DFT results

- cobalt(II) fluoride (No. 136): r2SCAN theoretical Eg (direct) 1.788 eV
- ordered Mg0.5Zn0.5Se0.75Te0.25 (No. 156): PBE0 theoretical Eg (direct) 2.320 eV
- FeSSe (No. 31), ε_biax = +2.4% in the (100) plane: TPSS theoretical Eg (direct) 1.075 eV
- ordered AlTe0.5Se0.25S0.25 (No. 156), in the Ga4Te2SeS lattice: LDA theoretical Eg (direct) 0.843 eV
- ordered Cd0.5Zn0.5Se (No. 156), uniaxial [1-100] strain of -1%: HSE06@PBE theoretical Eg (direct) 1.605 eV; vs experimental value: unstrained Cd0.5Zn0.5Se (alloy, F-43m): band gap 2.1 eV (experimental value quoted from Adachi's 2009 compilation)
- zirconium diselenide (No. 164), under uniaxial strain of +2% in the [1-100] direction, other dimensions fixed: HSE06 theoretical Eg (direct) 1.546 eV; vs experimental value: unstrained ZrSe2 (P-3m1): smallest direct gap 1.61 eV
- Pb2CaCl6 (I4/mmm): HSE06@PBE theoretical Eg (direct) 3.842 eV
- calcium fluoride (No. 26), +1.12% shear, axes [100] and [010]: GW (G0W0 from PBE) theoretical Eg (direct) 10.40 eV; vs experimental value: unstrained CaF2 (Fm-3m): smallest direct gap 12.1 eV (far-UV reflectance)
- WMoSe2Te2 (P3m1), +1% biaxial strain in the (0001) plane: HSE06@PBE theoretical Eg (direct) 1.608 eV
- GaIn2N3 (No. 8), uniaxial [001] strain of +2.4%: HSE06+D4 theoretical Eg (direct) 0.961 eV
- Ge2MgO6Te (No. 225): HSE06@PBE theoretical Eg (direct) 3.574 eV
- Al2As3Ga (No. 156), in the GaAl2P3 lattice: r2SCAN+D3(BJ) theoretical Eg (direct) 2.313 eV
- BeSSe2Zn2 (No. 156): GW (G0W0 from PBE) theoretical Eg (direct) 3.026 eV
- BeS2SeZn2 (No. 156): PBEsol theoretical Eg (direct) 1.875 eV
- ordered In0.5Ga0.5P0.625As0.375 (No. 8), uniaxial [010] strain of +1.6%: PBE theoretical Eg (direct) 0.200 eV
- F4RbTl (No. 127): PBE0 theoretical Eg (direct) 5.219 eV
- SnZnO2 (P4mm): HSE06@PBE theoretical Eg (direct) 2.426 eV
- ordered Ge1.5Si1.5N4 (No. 166), uniaxial [0001] strain of -1.2%: PBE theoretical Eg (direct) 2.902 eV
- GeSi2 (No. 156): rev-vdW-DF2 theoretical Eg (direct) 1.059 eV
- tetragonal lead titanate, ε_biax = -1.2% in the (100) plane: PBE theoretical Eg (direct) 2.807 eV
- ordered Mg0.75Cd0.25Ge0.5Si0.5N2 (No. 1): mBJ theoretical Eg (direct) 3.882 eV
- baddeleyite-type NOTa: WC theoretical Eg (direct) 2.129 eV; vs experimental value: smallest direct gap 2.67 eV (powder, optical)
- ordered MoS1.5Se0.5 (No. 160), ε_biax = -2% in the (0001) plane: GFN1-xTB (tight binding) (remark: doubtful: it relaxed to a cell whose proportions differ from the given one's by over 8%) theoretical Eg (direct) 1.179 eV
- InAuS3 (C2/c), +2.4% biaxial strain in the (100) plane: HSE06@PBE theoretical Eg (direct) 1.373 eV
- ClLiNiO6 (No. 149): HSE06 theoretical Eg (direct) 2.947 eV
- ordered Mg0.75Zn0.25O (No. 12): GW (G0W0 from PBE) theoretical Eg (direct) 5.538 eV
- orthorhombic zinc silicon nitride: PBE+D3 theoretical Eg (direct) 3.487 eV
- ordered Na0.25Li1.75O (No. 215): PBE+D2 theoretical Eg (direct) 5.111 eV
- Mg5Se2Te3 (C2/m), +3.38% shear strain between [100] and [010]: GW (G0W0 from PBE) theoretical Eg (direct) 1.682 eV
- ordered Mg0.5Zn0.5GeO3 (No. 146), ε_biax = +3% in the (0001) plane: HSE06@PBE theoretical Eg (direct) 4.269 eV
- GaN3Sc2 (No. 71), under uniaxial strain of +3.6% in the [100] direction, other dimensions fixed: revPBE theoretical Eg (direct) 1.783 eV
- In3AlP4 (P-4m2), on the lattice of Ga3AlP4: GW (G0W0 from PBEsol) theoretical Eg (direct) 2.025 eV; vs experimental value: In3AlP4 (alloy, P63mc): band gap 2.05 eV (nanostructure, 300 K, cathodoluminescence)